{"formula": "monoclinic Sc₃Hf₃N₅", "sg": "#12", "xc": "r²SCAN", "cell volume per atom [Å3/atom]": 13}
{"formula": "trigonal ordered HgTe₀.₈S₀.₂", "sg": "#156", "xc": "r2SCAN+rVV10", "cell volume per atom [Å3/atom]": 33}
{"formula": "wurtsalt ZnZrN₂", "xc": "r²SCAN", "cell volume per atom [Å3/atom]": 12}
{"formula": "InSe2", "sg": "C2/m", "xc": "r2SCAN+rVV10", "cell volume per atom [Å3/atom]": 26}
{"formula": "monoclinic Hf₂CuGa₃", "sg": "#8", "xc": "r²SCAN", "cell volume per atom [Å3/atom]": 16}
{"formula": "DyAlO₃ perovskite", "xc": "r2SCAN+rVV10", "cell volume per atom [Å3/atom]": 10}
{"formula": "monoclinic Pr₈Ru₃Ir₂", "sg": "#12", "xc": "r²SCAN", "cell volume per atom [Å3/atom]": 29}
{"formula": "MnPd3Ge2", "sg": "Pmc21", "xc": "r²SCAN", "cell volume per atom [Å3/atom]": 15}
{"formula": "In2Se2S", "sg": "P61", "xc": "r²SCAN", "cell volume per atom [Å3/atom]": 29}
{"formula": "Rh3Pb2S2", "sg": "C2/m", "xc": "r2SCAN+rVV10", "cell volume per atom [Å3/atom]": 20}
{"formula": "Y3Ni3Sb4", "sg": "I-43d", "xc": "r2SCAN+rVV10", "cell volume per atom [Å3/atom]": 21}
{"formula": "NdNi2Si2", "sg": "I4/mmm", "measured": "volume = 15.47 Å³/atom (diffraction)", "xc": "r2SCAN+rVV10", "cell volume per atom [Å3/atom]": 15}